Q: What does OFR2 give for VSbRh6 in No. 123?
A: The calculated electronic band gap is 0.00 eV.

Q: What does DD-RSH-CAM give for delafossite CuScO2 in No. 166?
A: The calculated electronic band gap is 4.68 eV.
Experimentally, it has an optical gap of 3.88 eV (3-layer polytype, powder, UV-vis absorption spectra).

Task: estimate the HISS result for the (110) surface of CaCuO2 in Cmmm (13.5 Å film).
Answer: calculated electronic band gap 0.00 eV
When bulk CaCuO2 (P4/mmm) is measured, the band gap is 1.5 eV.

Q: What does HSE12s give for the (10-10) surface of Zr3Pt2AuAl3 in P-62m (5.9 Å film)?
A: The calculated electronic band gap is 0.00 eV.

Q: What does r2SCAN+rVV10 give for a two-dimensional crystal of GeTe in No. 19 (1L)?
A: The calculated electronic band gap is 1.32 eV.
Experimentally, bulk GeTe (R3m) has an optical gap of 0.5 eV.

Q: What does r2SCAN meta-GGA give for GaAlBAs3 in No. 44?
A: The calculated electronic band gap is 1.00 eV.

Task: estimate the DFT-LDA result for a two-dimensional crystal of InGa3Se3S in No. 6 (1L).
Answer: calculated electronic band gap 1.72 eV

Task: estimate the r2SCAN meta-GGA result for the (100) facet of K2CdCl4 in No. 12 (film 22.9 angstroms in thickness).
Answer: calculated electronic band gap 4.35 eV

Task: estimate the r2SCAN meta-GGA result for the (100) surface of HfCo2Ga5 in I4/mmm (5.9 Å film).
Answer: calculated electronic band gap 0.00 eV

Q: What does HISS give for the (100) facet of SrAgZn2In in No. 44 (film 8.7 angstroms in thickness)?
A: The calculated electronic band gap is 0.00 eV.

Task: estimate the r2SCAN meta-GGA result for a thin (001)-oriented layer of V2W5 (around 14 Å thick, {310} surface in the parent cubic setting, substitutional Ta on the outermost W sites).
Answer: calculated electronic band gap 0.00 eV

Q: What does vdW-DF2 give for ordered InP0.375Sb0.625 in No. 8?
A: The calculated electronic band gap is 0.00 eV.